DFT results

r2SCAN+rVV10 gives AcO (P-3m1, #164) a bulk modulus of 62 GPa.
r2SCAN+D4 gives Nb5S2 (I4/mmm, #139) a bulk modulus of 102 GPa.
r²SCAN gives Sc3Ga4TiO12 (P-1, #2) a bulk modulus of 164 GPa.
r²SCAN gives Pd4Hg2SbTe2 (P63/mmc, #194) a bulk modulus of 96 GPa.
r²SCAN predicts that tribarium silicate (Ba3SiO5) (I4/mcm, #140) has a bulk modulus of 83 GPa.
r²SCAN predicts that ordered InAs0.6P0.4 (Imm2, #44) has a bulk modulus of 62 GPa.
r2SCAN+rVV10 gives K4Zn4H6Te3 (Cmc21, #36) a bulk modulus of 24 GPa.
r²SCAN gives YCo4B4 (P42/n, #86) a bulk modulus of 224 GPa.
r2SCAN+U predicts that BaNiO2 (P3121) has a bulk modulus of 92 GPa.
r²SCAN gives Fe2Co4NiAl3 (R-3m, #166) a bulk modulus of 194 GPa.
r²SCAN predicts that rankinite (tricalcium disilicate) has a bulk modulus of 93 GPa.
r²SCAN predicts that NaMgSbO4 (Pbcn, #60) has a bulk modulus of 118 GPa.
r²SCAN predicts that CoRhAs (Pnma, #62) has a bulk modulus of 203 GPa.
r²SCAN gives GdCuGe24Si32P5H (P1, #1) a bulk modulus of 79 GPa.
r²SCAN predicts that Pt2InSb (P-6m2, #187) has a bulk modulus of 141 GPa.
r²SCAN gives orthorhombic NiGe (Pnma) a bulk modulus of 149 GPa.
r²SCAN predicts that AlGe (P-1) has a bulk modulus of 63 GPa.
r²SCAN gives NaInTe (Cmcm, #63) a bulk modulus of 26 GPa.
r2SCAN+D4 predicts that antimony telluride (Sb2Te3) (Pnma, #62) has a bulk modulus of 22 GPa. In the lab, Sb2Te3 (alpha, rhombohedral, R-3m) shows a bulk modulus of 36.1 GPa (powder, equation of state from earlier experiments).
r2SCAN+rVV10 gives ordered Mg0.75Cd0.25Se (P-43m, #215) a bulk modulus of 51 GPa.
PBEsol gives NpZr2C2N (P4/nmm) a bulk modulus of 212 GPa.
r²SCAN predicts that NaAgAu2Hf2O6 (C2/m, #12) has a bulk modulus of 107 GPa.
PBEsol predicts that KYPt4 (R-3m, #166) has a bulk modulus of 135 GPa.
r2SCAN+rVV10 gives Na3Zn4InF12 (R3) a bulk modulus of 86 GPa.